First-principles data

r2SCAN+rVV10 run on LaI2Cl(011) surface in Cmcm, orthorhombic (remark: perhaps lowered by a distortion) finished: surface energy σ = 0.21 J m-2
HSE06 run on ilmenite-type MnNiO3 finished: computed bandgap = 3.27 eV; vs expt.: MnNiO3 (rhombohedral, R-3): band gap 2.2 eV (nanostructure, UV-visible absorption)
the study of a defect in HSE06 (with r2SCAN's lattice and size correction) run on DyLiOF2 in Cmcm, orthorhombic, Ca replacing Li (Ca(Li)) (remark: 4f levels left out) finished: depth of the defect donor level from the conduction band edge (HSE06 hybrid functional) = 1.33 eV, defect acceptor charge transition level (CTL) relative to EV from the HSE06 hybrid functional = 6.03 eV, HSE06 ionization energy of the deepest defect level, measured from the nearer band edge = 1.33 eV
DD-r2SCANH with spin-orbit coupling run on Cs4ZrTiAs4 in I222 finished: computed bandgap = 1.32 eV
r2SCAN run on Rb2Y2Ti3O10 in P21/c finished: theoretical density = 4.82 g/cm3, energy relative to the most stable decomposition products = 10 meV atom⁻¹, energy of cohesion = 6.36 eV/atom
r2SCAN run on AgSn2Te3 in P4/mmm, (111) surface finished: surface energy σ = 0.26 J m-2
r2SCAN run on Na3Bi(BO3)2 in P21/c finished: net magnetization = 0.00 μ_B/atom
r2SCANh run on Sr2MnGe3P6O24 in P1, triclinic finished: ΔEf = -2.44 eV/atom
r2SCAN run on Al5Ti2Ge(101) surface in Cmmm, orthorhombic finished: work function Φ = 4.23 eV
r2SCAN run on IrMnO4 in Cmmm, orthorhombic finished: cell volume per atom = 10.1 Å^3/atom
rev-vdW-DF2 run on GaS in R3m, rhombohedral finished: ΔEf = -0.68 eV/atom; vs expt.: GaS (hexagonal, P63/mmc): formation enthalpy -209.2 kJ/mol (298 K)
RPBE run on rock-salt BaO in Fm-3m, (100) surface finished: E_ads(N) from RPBE = 2.59 eV
r2SCAN+rVV10 run on SnSb2I2 in P-3m1, (0001) surface finished: surface energy σ = 0.12 J m-2
r2SCAN+U run on V4CaO8 in Cm, monoclinic finished: computed bandgap = 0.37 eV
r2SCAN run on Ti7O13 in C2/m finished: bulk elastic modulus = 185 GPa
r2SCAN run on AlAc3O6(110) surface in Cmc21, orthorhombic finished: surface energy σ = 0.84 J m-2
r2SCAN run on ordered CsMg4Sb0.5As2.5 in P4/mmm, tetragonal finished: theoretical density = 3.54 g/cm3, energy relative to the most stable decomposition products = 20 meV atom⁻¹, energy of cohesion = 2.78 eV/atom
r2SCAN+U run on TiCrLiO4 in P4122, tetragonal finished: net magnetization = 0.00 μ_B/atom
HSE06 run on V2O5 in C2/m finished: computed bandgap = 3.14 eV; vs expt.: V2O5 (Pmmn): band gap 2.17 eV (n-type, bulk oxide)
r2SCAN run on inverse spinel CuGa2O4 in Imma, (001) surface finished: surface energy σ = 1.17 J m-2
r2SCAN+rVV10 run on CrBi30GdSe40S8 in P1, triclinic finished: ΔEf = -0.42 eV/atom
r2SCAN run on Pd2NiGeSi2 in Pnma, orthorhombic, without spin polarization finished: ΔEf = -0.42 eV/atom
HSE06+D3 run on NiMo17S36 in Amm2 (remark: the magnetic order is undecided) finished: largest atom-resolved magnetic moment = 1.41 μB, saturation magnetic polarisation Js = 0.05 T
r2SCAN run on Na8SiO6(10-10) surface in P63cm, hexagonal finished: ionization potential (IP) = 3.32 eV